Computed values

formula & symmetry & system & functional & remark & result & experiment \\
\hline
Pt$_{14}$MoV & Imm2 & - & PET-OMat-S (machine-learned potential) & - & bulk modulus 236 GPa & - \\
MoSe3 & Imma & - & PBEsol & - & R(589 nm) 48.44 %; index of refraction at 589 nm 2.577; optical constant k at λ = 589 nm 2.683; index of refraction at 193 nm 1.781; optical constant k at λ = 193 nm 1.428 & - \\
Sn$_2$Te$_3$ & P1 & (001) biaxial strain, ε = +1% & HSE06 & - & computed direct gap E$_g$,dir 1.035 eV; energy relative to the unstrained structure 0.664 meV per atom; average of the two in-plane principal stresses (tension taken as positive) 0.289 GPa & - \\
Ni$_6$MnTiSc$_4$ & P$\bar{3}$m1 & - & BEEF-vdW & - & magnetization M 0.27 Bohr magnetons per atom & - \\
Sb$_2$SSe$_2$ & R3m & - & GW (G0W0 from r2SCAN) & - & computed E$_{gap}$ 0.67 eV & Sb2SSe2 (alloy, Pnma): band gap = 1.25 eV (nanostructure, optical absorption) \\
WTeO6 & P6/mmm & - & PET-OMat-S (machine-learned potential) & - & average volume per atom 15.3 Å³ per atom & - \\
CaSc2Pt3 & P4/mmm & -1.5% uniaxial strain along [001] & mBEEF & - & DOS near E$_F$ (about ±0.2 eV) 0.537 states/eV per atom & - \\
MgCd2HgSe4 & P3m1 & - & LDA & doubtful: the gap is so narrow that the bands may be inverted & electron band mass 0.04 m0 & - \\
Fe$_2$SrSe$_6$ & P$\bar{3}$1m & 1 GPa & PBEsol & doubtful: the cells may differ in a second way, such as a distortion that only some of them made, so their differences needn't come from the stated change & average volume per atom 21.9 Å³ per atom & - \\
ordered Hg$_{0.25}$Zn$_{0.75}$S$_{0.75}$Te$_{0.25}$ & R3m & (0001) biaxial strain, ε = -0.8% & HSE06 & - & computed E$_{gap}$ 0.00 eV & - \\
Ba$_4$SrMgN$_2$Bi$_2$ & Cmmm & - & PBEsol & - & bulk modulus 44 GPa & - \\
Zr2N2Te & P-3m1 & -0.75% uniaxial strain along [11-20] & PBEsol & - & average volume per atom 16.3 Å³ per atom & - \\
Ni$_3$Pd$_2$Co$_2$ & Cm & +3% shear, axes [010] and [100] & r2SCAN & - & DOS near E$_F$ (about ±0.2 eV) 0.883 states/eV per atom; spin polarization ratio near the Fermi energy -72.59 %; maximum site-projected spin moment 2.071 μB & - \\
C$_8$H$_6$O$_4$ & P$\bar{1}$ & 4 GPa & r2SCAN+D3(BJ) & - & length of lattice vector a 6.186 Å; cell length b 6.720 Å; unit-cell edge length c 7.780 Å; crystal density 1.947 g/cm3; mean nearest-neighbour (NN) spacing 1.170 Å; shortest C nearest-neighbour distance 1.072 Å & - \\
Al$_3$In$_4$P$_4$Sb$_3$ & R3m & - & PBEsol & - & average volume per atom 26.9 Å³ per atom & - \\
Si (elemental silicon) & Ia$\bar{3}$ & ε_[110] = +1.5%, uniaxial & spline MEAM (force field) & - & energy relative to the unstrained structure 2.649 meV per atom; uniaxial stress (tension positive) 2.559 GPa & - \\